Computed values

Cu2PbGeS4 (I-4), -2.4% biaxial strain in the (001) plane by DFT (PBEsol) (remark: without LO-TO splitting) => highest Γ-point phonon frequency 350 cm⁻¹
PtNiSi (F4̄3m), at 15 GPa by PET-OMat-S (machine-learned potential) (remark: without LO-TO splitting) => highest Γ-point phonon frequency 309 cm⁻¹
BaFe₂ZrO₆ (P4/mmm) by DFT (PBEsol) (remark: without LO-TO splitting) => highest Γ-point phonon frequency 690 cm⁻¹
hexagonal-diamond germanium (P6₃/mmc), +2.4% biaxial strain in the (0001) plane by GFN1-xTB (tight binding) (remark: without LO-TO splitting) => highest Γ-point phonon frequency 218 cm⁻¹; vs observed: unstrained Ge (4-layer polytype, P63/mmc): highest zone-centre phonon = 299 cm⁻¹ (powder, Raman)
Pb₃HfSn₂O₉ (Cmmm) by SevenNet-0 (machine-learned potential) (remark: without LO-TO splitting) => highest Γ-point phonon frequency 769 cm⁻¹
Hf₂SnO₆ (P3̄m1), at 10 GPa by DFT (PBEsol) (remark: without LO-TO splitting) => highest Γ-point phonon frequency 623 cm⁻¹
Hf3Ge3N8 (R-3m) by PET-OMAD-S (machine-learned potential) (remark: without LO-TO splitting) => highest Γ-point phonon frequency 786 cm⁻¹
ordered Ge₀.₂₅Si₀.₇₅C (P3m1), +0.75% biaxial strain in the (0001) plane by DFT (PBEsol) (remark: without LO-TO splitting) => highest Γ-point phonon frequency 887 cm⁻¹